DFT results

PBE0@PBE run on InS [P63/mmc, no. 194], two-dimensional crystal, 4 layers finished: calculated electronic band gap = 2.4 eV [experimental value: bulk InS (β, orthorhombic, Pnnm): band gap = 2.07 eV (indirect)]
HSE06@PBE run on 3C-AlN finished: calculated electronic band gap = 4.6 eV [experimental value: band gap = 5.34 eV (zinc blende, indirect)]
DFT-PBE run on Li3Sb (11-20) [P63/mmc, no. 194], 11.4 Å film finished: calculated electronic band gap = 0.6 eV [experimental value: Li3Sb (hexagonal, P63/mmc): band gap = 1.0 eV (n-type photocathode)]
rev-vdW-DF2 run on Si3Ge3N8 [R-3m, no. 166] finished: calculated electronic band gap = 2.6 eV
DFT-PBEsol run on ScLuO3 [C2/m], (001) surface, 5.9 Å film finished: calculated electronic band gap = 3.6 eV
DFT (LDA) run on Mg2Zn [C2/c], (001) surface, 10.0 Å film finished: calculated electronic band gap = 0.0 eV
HSE06@PBE run on BeZnSTe (010) [Cm, no. 8], 5.8 Å film finished: calculated electronic band gap = 2.5 eV
DFT-PBE run on Li2GaAlO4 (010) [C2/m, no. 12], 7.2 Å film finished: calculated electronic band gap = 2.6 eV
DFT-PBEsol run on TaNbC2 (010) [C2/m, no. 12], 4.7 Å film finished: calculated electronic band gap = 0.0 eV
HSE06@PBE run on Rb2ClI [P4/mmm], (110) surface, 11.7 Å film finished: calculated electronic band gap = 4.4 eV
DFT-PBE run on MoPt, (100) film, about 9 Å thick ({0001} on the underlying hexagonal axes), with Fe for the outermost Mo finished: calculated electronic band gap = 0.0 eV
DFT-PBEsol run on TiSi (010) [Cmmm, no. 65], 12.7 Å film finished: calculated electronic band gap = 0.0 eV [experimental value: bulk TiSi (Pnma): band gap = 0 eV (metallic, no gap)]
HSE06@PBE run on SnGe3HfSiN8 [Pm] finished: calculated electronic band gap = 2.7 eV
PBE+D3(BJ) run on HfSn2S6 [C2/m, no. 12], two-dimensional crystal, 1 layer finished: calculated electronic band gap = 1.0 eV
HSE06@PBE run on 2H-SnS2, two-dimensional crystal, 2 layers finished: calculated electronic band gap = 2.3 eV [experimental value: SnS2 (P-3m1): band gap = 2.27 eV (monolayer)]
PBE0@PBE run on zinc-blende AlP [F-43m] finished: calculated electronic band gap = 2.9 eV [experimental value: band gap = 2.45 eV (300 K)]
DFT-PBEsol run on MgZn4O5 [C2/m], (100) surface, 17.4 Å film finished: calculated electronic band gap = 0.0 eV [experimental value: Mg0.2Zn0.8O (wurtzite, P63mc): band gap = 3.58 eV (film, 300 K, UV-Vis transmittance and reflectance)]
DFT-PBEsol run on ThCr2Si2-type BaPd2As2 (100) [I4/mmm, no. 139], 4.5 Å film finished: calculated electronic band gap = 0.0 eV [experimental value: bulk BaPd2As2 (I4/mmm): band gap = 0 eV (a metal, no gap)]
DFT-PBEsol run on MoFeP [Pnma], (010) surface, 7.3 Å film (remark: doubtful) finished: calculated electronic band gap = 0.0 eV
DFT-PBEsol run on Al2AsSb [P3m1, no. 156] finished: calculated electronic band gap = 0.3 eV
DFT-PBE run on rock-salt ScP [Fm-3m], (001) surface, 13.3 Å film finished: calculated electronic band gap = 0.0 eV [experimental value: bulk ScP (Fm-3m): band gap = 1.1 eV (p to d gap)]
DFT-HSE06 run on half-Heusler TaFeSb [F-43m] finished: calculated electronic band gap = 1.6 eV [experimental value: band gap = 0.53 eV (room-temperature FTIR reflectance)]
DFT (LDA) run on In3NP2 [P3m1], (11-20) surface, 5.9 Å film finished: calculated electronic band gap = 0.5 eV
HSE06@PBE run on LiAgMgC2O6 [P1, no. 1] finished: calculated electronic band gap = 4.4 eV